Computed values

Q: What does DFT-r2SCAN give for barium copper sulfide fluoride (P4/nmm, No. 129)?
A: The volume is 19 Å³ per atom.

Q: What does DFT-r2SCAN give for epsilon-iron monosilicide?
A: The volume is 11 Å³ per atom.

Q: What does DFT-r2SCAN give for PbTh (Fm-3m, No. 225)?
A: The volume is 34 Å³ per atom.
When PbTh (I41/amd) is measured, the volume is 29.15 Å³/atom (diffraction).

Task: estimate the DFT-r2SCAN result for rutile TiO2 (P42/mnm) (no spin).
Answer: volume 10 Å³ per atom
In experiments on TiO2 (P42/mnm), the volume is 10.41 Å³/atom (diffraction).

Q: What does r2SCAN+rVV10 give for AuCsTe (Pmma, No. 51)?
A: The volume is 39 Å³ per atom.
Experimentally, it has a volume of 39.55 Å³/atom (diffraction).

Q: What does DFT-r2SCAN give for Na2Sb2C2O4F6 (C2/c, No. 15)?
A: The volume is 14 Å³ per atom.
Measurements on Na2Sb2C2O4F6 (C2/c) find a volume of 13.81 Å³/atom (diffraction).

Task: estimate the DFT-r2SCAN result for half-Heusler SnPdTi.
Answer: volume 20 Å³ per atom

Task: estimate the DFT-r2SCAN result for Cu3Pt4Mn (R-3m, No. 166).
Answer: volume 14 Å³ per atom